- α-N (space group Pa-3): HSE06+D3(BJ) mean atomic volume 23 Å^3/atom
- Li₄YSc₃Te₈ (space group C2/m, monoclinic): r2SCAN meta-GGA mean atomic volume 27 Å^3/atom
- ordered CuIn₀.₅Ga₀.₅S₂ (space group I4̄2m, tetragonal), under 4.5 GPa pressure: HSE06 hybrid DFT mean atomic volume 19 Å^3/atom
- NaCrSe₂ (space group P3̄m1, trigonal): r2SCAN meta-GGA mean atomic volume 21 Å^3/atom; vs lab value: NaCrSe2 (R-3m): volume = 20.50 Å³/atom (300 K, diffraction)
- Fe₃Pt (space group Pm3̄n, cubic), FM configuration: DFT-LDA mean atomic volume 12 Å^3/atom; vs lab value: Fe3Pt (Pm-3m): volume = 14.49 Å³/atom (diffraction)
- In3Al4P4As3 (space group R3m), at 6 GPa: GFN1-xTB (tight binding) mean atomic volume 22 Å^3/atom
- TaPtSi (space group F4̄3m, cubic): PET-OMat-S (machine-learned potential) mean atomic volume 18 Å^3/atom
- zinc aluminate spinel (space group Fd3̄m, cubic), -1% [110] uniaxial strain: PET-OMat-S (machine-learned potential) mean atomic volume 10 Å^3/atom; vs lab value: unstrained ZnAl2O4 (Fd-3m): volume = 9.44 Å³/atom (diffraction)
- NbW₂Mo₃Co₇ (space group R3m, rhombohedral), (0001) in-plane biaxial strain of -1.2%: r2SCAN meta-GGA mean atomic volume 13 Å^3/atom
- PbIr₂S₆ (space group P3̄1m, trigonal): SevenNet-l3i5 (machine-learned potential) mean atomic volume 22 Å^3/atom
- Fe₅Hg (space group Cmmm, orthorhombic): HISS (remark: doubtful) mean atomic volume 15 Å^3/atom
- In₅Sn₂ (space group C2/m, monoclinic), +1.5% [100] uniaxial strain: MACE-MPA-0 (machine-learned potential) mean atomic volume 27 Å^3/atom